First-principles data

crystal & space group & system & expt. & theory & remark & result \\
\hline
NiLi2CuO4 & P2/m, #10 & - & - & BEEF-vdW & - & density of states within about 0.2 eV of the Fermi level 0.509 states/eV per atom; spin polarisation near the Fermi level 1.30 %; largest spin moment on one atom 0.751 μB \\
MnB4 & Pnnm, #58 & +3% biaxial strain in the (100) plane, other dimensions held & - & AM05 & - & density of states within about 0.2 eV of the Fermi level 0.183 states/eV per atom; spin polarisation near the Fermi level -22.85 %; largest spin moment on one atom 0.595 μB \\
Mn3Si & P6_3/mmc, #194 & spins parallel & Mn3Si (Fm-3m): volume 11.71 Å³/atom (diffraction) & PBEsol & - & volume 10.9 Å³ per atom \\
Mo2CrN & P63/mmc & - & - & vdW-DF-cx & - & magnetic moment 0.24 μB per atom \\
NbSn2S6 & C2/m, #12 & - & - & HSE06+D3(BJ) & - & volume 20.9 Å³ per atom \\
MoAu5 & P2/m, #10 & +1.6% biaxial strain in the (001) plane & - & PBEsol & - & lattice constant a 4.337 Å; lattice constant b 4.103 Å; lattice constant c 6.115 Å; density 17.63 g/cm³; mean distance to the nearest neighbour 2.780 Å; shortest distance from Mo to its first shell of neighbours 2.779 Å \\
α-N & Pa-3, #205 & at 8 GPa & - & rev-vdW-DF2 & - & volume 13.0 Å³ per atom \\
Ba2OTe & P4/nmm, #129 & - & - & optB86b-vdW & - & hole mass (harmonic mean over directions) 0.705 m_e; median energy of the optical transitions 5.223 eV \\
MnPtTe & R3m & -1% uniaxial strain along [1-100] & - & r²SCAN & - & calculated band gap 0.00 eV \\
AgInS2 & P3m1, #156 & - & - & r²SCAN & doubtful: the average over energy may be far from the value at the Fermi level itself, and can even change the other way & density of states within about 0.2 eV of the Fermi level 0.142 states/eV per atom \\
Zn2SnSiBi4 & I-4 & - & - & r²SCAN & - & formation energy 0.13 eV per atom \\
ordered Ba2Al0.5In0.5SnP & Pm, #6 & - & - & r²SCAN & doubtful: the gap is so narrow that the bands may be crossed or inverted & calculated band gap 0.13 eV \\
GdI3O9 & P2_1/c, #14 & - & - & PBEsol & - & mean distance from the Gd site to its 9 nearest neighbours 2.460 Å \\
Al5PAs4 & R-3m & - & - & r²SCAN & - & density of states within about 0.2 eV of the Fermi level 0.316 states/eV per atom \\
MoAlGe & I4mm & - & - & PET-OMat-S (machine-learned potential) & - & volume 15.3 Å³ per atom \\
Mg2FePtO6 & R-3, #148 & - & - & r²SCAN & - & magnetic moment 0.40 μB per atom \\
MnCoPtAl & F-43m, #216 & +0.5% biaxial strain in the (110) plane & - & TPSS & - & density of states within about 0.2 eV of the Fermi level 0.211 states/eV per atom; mean Fermi velocity 7.650 10⁵ m/s; spin polarisation near the Fermi level 91.68 %; largest spin moment on one atom 3.465 μB \\
GeSe2 & I-42d, #122 & +0.8% biaxial strain in the (001) plane & - & rVV10 & doubtful: it relaxed to a cell whose proportions differ from the given one's by over 8% & volume 27.9 Å³ per atom \\
Zr3Ni4Si3Ge & Imm2, #44 & -1% biaxial strain in the (001) plane & - & r²SCAN & - & density of states within about 0.4 eV of the Fermi level 0.370 states/eV per atom; energy relative to the unstrained cell 3.217 meV/atom; mean in-plane stress, positive in tension -3.706 GPa \\
KTlCdSnS4 & I222 & - & - & PBEsol & - & formation energy -0.65 eV per atom \\
C6Cl2As2S4 & P21/c & - & - & HSE06+D3(BJ) & - & density of states within about 0.4 eV of the Fermi level 0.070 states/eV per atom \\
C5H10F6N2O4Se2 & P2_1/c, #14 & - & - & rVV10 & - & volume 11.4 Å³ per atom \\
Ca2Zr3O8 & C2/m, #12 & - & - & rigid-ion Morse (force field) & - & volume 14.6 Å³ per atom \\
Co4AsP3Se4 & Cm, #8 & - & - & PBEsol & - & formation energy -0.51 eV per atom \\